Computed values

fluorite EuF2
functional: rev-vdW-DF2
volume: 16.4 Å³ per atom
observed: volume 16.23 Å³/atom (diffraction)